Simulation summary

* Ga$_7$AlTeSe$_7$ in P3m1, no. 156, under uniaxial strain of -1% in the [1-100] direction: LDA calculated minimum direct band gap 0.485 eV
* Na$_2$TlCl$_5$ in I4mm, no. 107: r2SCAN+D3(BJ) calculated minimum direct band gap 2.876 eV
* CO$_2$ in Cmce, no. 64, under 1 GPa pressure: HSE06 calculated minimum direct band gap 9.245 eV, directionally averaged hole effective mass (harmonic mean) 2.338 m_e
* InCuTiCl6 in P312, -1.5% biaxial strain in the (0001) plane: r2SCAN0 calculated minimum direct band gap 2.377 eV
* HfZrSi$_4$C$_6$ in Cm, no. 8, biaxially strained by -1% in the (001) plane: HSE06 calculated minimum direct band gap 1.217 eV, directionally averaged hole effective mass (harmonic mean) 0.884 m_e, strain energy per atom 2.081 meV per atom, average in-plane normal stress (+ tensile, − compressive) -2.626 GPa
* MgVSbO$_6$ in Cm, no. 8: B3PW91 calculated minimum direct band gap 3.797 eV
* C$_2$Cl$_4$N$_3$P in Cmcm, no. 63, biaxially strained by +1% in the (001) plane: rVV10 calculated minimum direct band gap 3.534 eV
* Sn$_2$HgZnS$_4$ in Cm, no. 8: r2SCAN0 calculated minimum direct band gap 1.895 eV
* Ga$_3$AlP$_2$SbAs in P1, no. 1, under 2 GPa pressure: PBEsol calculated minimum direct band gap 0.301 eV
* AlGeTaO6 in P42nm: PBEsol calculated minimum direct band gap 2.018 eV
* CaSnTeO6 in P312, +1% uniaxial strain along [1-100]: PBEsol calculated minimum direct band gap 2.898 eV
* MgZn$_2$Te$_3$ in Imm2, no. 44: LDA calculated minimum direct band gap 1.583 eV
* Pb2SnTiO6 in R3m: HSE06 calculated minimum direct band gap 3.825 eV
* beta-BiNbO$_4$: HSE06 calculated minimum direct band gap 3.822 eV; vs experimental value: optical gap = 3.36 eV (at an unstated temperature, by diffuse reflectance, on a polycrystal)
* Na$_4$Ag$_2$I$_5$Cl in C2/m, no. 12: HSE12 calculated minimum direct band gap 3.906 eV
* CdZnSSe in P6$_3$mc, no. 186, biaxially strained by -2% in the (10-10) plane: PBEsol calculated minimum direct band gap 1.106 eV; vs experimental value: Cd0.5Zn0.5S0.5Se0.5 (wurtzite, P63mc): band gap = 2.43 eV (film, 300 K, optical transmission)